trigonal Ru11Rh3 [P3m1, #156]; MACE-MPA-0 (machine-learned potential); ΔEf: 0.01 eV/atom
rhombohedral Cs4MgP2 [R-3m, #166]; PET-OMAD-S+D3(BJ) (machine-learned potential); ΔEf: -0.36 eV/atom
monoclinic K4BiSb3S4Se4 [Cm, #8]; DFT (PBEsol); ΔEf: -0.73 eV/atom
AgAuB2O4 [C2]; r2SCAN+D3(BJ); ΔEf: -1.54 eV/atom
triclinic La8Bi2SbAs3Te2 [P-1, #2]; DFT (r2SCAN); ΔEf: -1.67 eV/atom
monoclinic YSc2Al2N5 [C2/m, #12]; DFT (r2SCAN); ΔEf: -1.71 eV/atom
monoclinic AuNbS3 [P21/m, #11]; r2SCAN+rVV10 (remark: doubtful: it includes the strain energy of another functional's geometry); ΔEf: -0.78 eV/atom
tetragonal HfTiNbPd [P4mm, #99]; PET-MAD-S 1.6 (machine-learned potential); ΔEf: -0.32 eV/atom
monoclinic ZrTiCoNiGe2 [Pm, #6]; PET-OMat-S (machine-learned potential); ΔEf: -0.68 eV/atom
tetragonal EuZn11 [I41/amd, #141]; DFT (PBEsol); ΔEf: -0.22 eV/atom
Co8CuIrAl10 [P2/m]; DFT (r2SCAN); ΔEf: -0.57 eV/atom
orthorhombic Sr3CaAu8Al4 [Imm2, #44]; DFT (r2SCAN); ΔEf: -0.70 eV/atom
hexagonal AuIn [P63/mmc, #194]; hybrid DFT (HSE06) (remark: doubtful: it includes the strain energy of another functional's geometry); ΔEf: -0.23 eV/atom; vs measured: AuIn (phase not stated): formation enthalpy = -10.8 kcal/mol (298.15 K)
tetragonal La2Pt2Au [P4/mbm, #127]; DFT (PBEsol); ΔEf: -0.98 eV/atom
trigonal KLiRhF6 [P312, #149]; GAM (remark: doubtful: it includes the strain energy of another functional's geometry); ΔEf: -2.20 eV/atom
monoclinic PdPt5B4 [C2, #5]; MS-B86bl; ΔEf: -0.23 eV/atom
stannite Cu2HgGeS4; PET-OMat-S (machine-learned potential); ΔEf: -0.29 eV/atom
orthorhombic Mn2Fe2Pd5PtNi6 [Fmmm, #69]; DFT (PBEsol); ΔEf: -0.11 eV/atom
K2TeI2Br2 [Fmmm]; TM; ΔEf: -1.21 eV/atom
monoclinic Bi4Se4I3Cl [Pm, #6]; DFT (PBEsol); ΔEf: -0.55 eV/atom
trigonal La3BiSe2 [P-3m1, #164]; DFT (r2SCAN); ΔEf: -1.92 eV/atom
VCu2 [Cmcm]; DFT (PBEsol); ΔEf: 0.16 eV/atom
LaRuNAs [P4/nmm]; DFT (r2SCAN); ΔEf: -0.98 eV/atom
triclinic LiCN4H2O [P-1, #2], isolated sheet, 1 layer thick; rVV10; ΔEf: -0.41 eV/atom
tetragonal TiAl [I41/amd, #141]; DFT (r2SCAN); ΔEf: -0.41 eV/atom; vs measured: TiAl (P4/mmm): formation enthalpy = -70.2 kJ/mol
rhombohedral Ru2Co3Ni2 [R3m, #160]; DFT (PBEsol); ΔEf: 0.16 eV/atom
Mn2Pd12BiSb [I4/mmm]; DFT (PBEsol); ΔEf: -0.26 eV/atom
monoclinic Au3Ag4 [C2/m, #12]; DFT (PBEsol); ΔEf: 0.01 eV/atom
V3WRu2 [Cmmm]; DFT (PBEsol); ΔEf: -0.23 eV/atom
TiNb2TaCo4Si4 [Pmm2]; DFT (r2SCAN) (remark: doubtful: it includes the strain energy of another functional's geometry); ΔEf: -0.26 eV/atom
LiH3Si2O6 [Fdd2]; r2SCAN+D3(BJ) (remark: doubtful: it includes the strain energy of another functional's geometry); ΔEf: -2.22 eV/atom
hexagonal WCo5 [P-62m, #189]; hybrid DFT (HSE06) (remark: doubtful: it includes the strain energy of another functional's geometry); ΔEf: 0.31 eV/atom